First-principles data

## LiBeP (space group P4/nmm), +1.5% uniaxial strain along [001]
HSE06@PBE results
theoretical band gap: 1.87 eV

## WN (space group Pm-3m), +1% biaxial strain in the (001) plane
LDA results
density of states within about 0.2 eV of the Fermi level: 0.301 states/eV per atom
energy relative to the unstrained cell: 6.670 meV/atom
mean in-plane stress, positive in tension: 9.586 GPa

## BaTiN2 (space group P4/nmm)
HSE06 results
theoretical band gap: 1.73 eV

## Ba2Sr3Pd (space group Immm)
MS0 results
volume: 51.9 Å³/atom

## GaIn₃P₄ (space group Pmm2), at the lattice parameters of In₃GaAs₄
PBEsol results
remark: doubtful: the gap is so narrow that the bands may be crossed or inverted
theoretical band gap: 0.10 eV
expt.: In0.75Ga0.25P (P63mc): band gap 1.6 eV (nanostructure, 10 K, photoluminescence assigned to band-to-band emission)

## V₃NbTa₂C₃ (space group P3m1)
r²SCAN+D3(BJ)-ATM results
remark: doubtful: the average over energy may be far from the value at the Fermi level itself, and can even change the other way
density of states within about 0.2 eV of the Fermi level: 0.342 states/eV per atom

## AgMgLiTe₂ (space group I4̄m2)
PBEsol results
energy of formation: -0.50 eV/atom

## Co3PdGeSi3 (space group R3)
PBEsol results
remark: without LO-TO splitting
top optical phonon: 396 cm-1

## IrCdRbIBr₃Cl₂ (space group P1)
HSE06 results
highest zone-centre vibration of the computed cell: 314.1 cm⁻¹
energy of mixing from RbCdIrBr4Cl2 and RbCdIrI4Cl2 in the C2 structure: -2.327 meV/atom

## PbHgCa₂ (space group Fm3̄m), at the lattice parameters of Ca₂HgGe
r²SCAN-L results
density of states within about 0.2 eV of the Fermi level: 0.193 states/eV per atom
mean Fermi velocity: 4.701 10⁵ m/s

## SrHfO₃ (strontium hafnium oxide) (space group R3̄)
r²SCAN results
remark: doubtful
lattice thermal conductivity along the c axis at 300 K: 6.006 W/(m K)
expt.: SrHfO3 (orthorhombic perovskite, Pnma): thermal conductivity 4.54 W/(m K) (ceramic, 298 K, 91% dense, laser flash)

## KHBr₂ (space group R3̄m), -2.4% [11̄00] uniaxial strain
HSE06 results
theoretical band gap: 5.61 eV

## GaAuSrN (space group P4/nmm)
r²SCAN results
volume: 19.0 Å³/atom

## rocksalt indium mononitride
rev-vdW-DF2 results
volume: 12.8 Å³/atom
expt.: InN (P63mc): volume 15.39 Å³/atom (diffraction)

## GaAsSiS (space group P3m1)
HSE06+D3(BJ) results
mean electron mass: 0.39 m_e

## PdNi₂Se₄ (space group Cmmm)
HISS results
density of states within about 0.4 eV of the Fermi level: 0.415 states/eV per atom